Computed values

bcc Cr by HSE06 -> K0 89 GPa; vs measured: bulk modulus 162 GPa (bcc, 298 K, from elastic constants)
AlB2-type B2Cr by B3LYP -> K0 224 GPa; vs measured: bulk modulus 240.2 GPa (single crystal, 300 K, rectangular parallelepiped resonance)
B6Ca in Pm-3m by SCAN -> K0 157 GPa; vs measured: bulk modulus 170 GPa (powder, synchrotron XRD in a diamond anvil cell at room temperature)
GeLi2O3 in Cmc21 by r²SCANh -> K0 77 GPa
DyVO4 in I41/amd by r2SCAN -> K0 145 GPa; vs measured: bulk modulus 140 GPa (from the elastic constants)
forsterite (Mg2O4Si) by HSE06 -> K0 130 GPa; vs measured: bulk modulus 127.5 GPa (forsterite, ultrasonic)
grossular garnet Al2Ca3O12Si3 by PBEsol -> K0 163 GPa; vs measured: bulk modulus 171.2 GPa (cubic garnet, ceramic, ultrasonic interferometry)
AsCNb2 MAX phase by r²SCAN+D3 -> K0 223 GPa; vs measured: bulk modulus 224 GPa (295 K, synchrotron X-ray diffraction in a diamond anvil cell to 41 GPa)